LDA run on ScGe3 (space group Cmcm), (001) surface, 5.7 Å film (remark: doubtful) finished: electronic DOS in a window of about ±0.2 eV centered on the Fermi energy = 0.635 states/eV per atom
r2SCAN run on α-FeSi2, (110) face, 9.5 Å thin film finished: ⟨d_NN⟩ = 2.282 Å, separation of the film's two opposite outermost atomic planes = 7.859 Å, smallest interatomic separation = 2.243 Å
mBEEF run on BaIr4In6, thin (001)-oriented layer, ca. 10 Å thick, in the ordered crystal's own setting, outermost In sites occupied by Al finished: WF = 4.1 eV
PET-OMAD-S (machine-learned potential) run on Pd3InSn2 (space group Cmcm) finished: Hill shear modulus = 18.54 GPa, Young's modulus (Voigt–Reuss–Hill average) = 52.62 GPa, Poisson's ratio (Voigt–Reuss–Hill average) = 0.419, speed of sound (longitudinal, polycrystalline) = 3.770 km s⁻¹, v_t (polycrystal) = 1.404 km s⁻¹, Debye temperature Θ_D from the average sound velocity = 175.5 K
r2SCAN run on MgY2Te4 (space group C2/m), (010) surface, 8.5 Å film finished: IP = 5.9 eV
r2SCAN+rVV10 run on Bi3SbS2Te4 (space group Pm), ultrathin sheet, 1L nanosheet finished: calculated E_g^dir = 1.210 eV
evGW@r2SCAN run on YSeO3F (space group P2_1/c), point defect P_O (3-fold site), 1/12 substitution finished: calculated widest band gap in the vicinity of the Fermi level = 3.834 eV, calculated E_LUMO − E_HOMO = 3.834 eV
r2SCAN run on Ti3FeRh2 (space group P4/mmm), (110) surface, 8.2 Å film finished: WF = 4.3 eV
HSE06 run on Fe6Al2B (space group P-62m), point defect Al_Fe^{0} (13-fold site), 27-atom host supercell, chemical potentials taken from the elemental phases (remark: doubtful: it includes the strain energy of another functional's geometry) finished: E_f = 1.0 eV
MACE-MPA-0 (machine-learned potential) run on ScAg8 (space group I4/mmm), neutral Sc-on-Ag antisite (next to 11 Ag and 1 Sc), 27-atom cell, Ag-rich finished: E_f = 0.2 eV
r2SCAN+rVV10 run on PbSnO3 (space group R-3c) finished: average volume per atom = 13 Å³ per atom; vs experimental value: PbSnO3 (Fd-3m): volume = 15.39 Å³/atom (diffraction)
PET-OMat-S (machine-learned potential) run on Zr2AuC (space group Cmcm) finished: minimum optical phonon frequency ω_min at the Γ point (imaginary modes negative) = 48.46 cm^-1
r2SCAN run on MgPt6Sn (space group P4/mmm), point defect Mg_Sn^{0}, 32-atom host supercell finished: average nearest-neighbor outward relaxation at the defect site = -0.025 Å, maximum host-atom displacement Δr_max = 0.028 Å
LDA (VWN) run on Sb2SSe2 (space group R-3m), ultrathin sheet, 2-layer finished: calculated E_g^dir = 0.371 eV; vs experimental value: Sb2SSe2 (alloy, Pnma): band gap = 1.25 eV (nanostructure, optical absorption)
r2SCAN run on ω-WB2, point defect Bi_W, 25% Bi doping finished: electronic DOS in a window of about ±0.4 eV centered on the Fermi energy = 0.224 states/eV per atom
HSEsol run on TaNbMo6 (space group P4/mmm), point defect W_Nb, 1/4 substitution finished: electronic DOS in a window of about ±0.4 eV centered on the Fermi energy = 0.388 states/eV per atom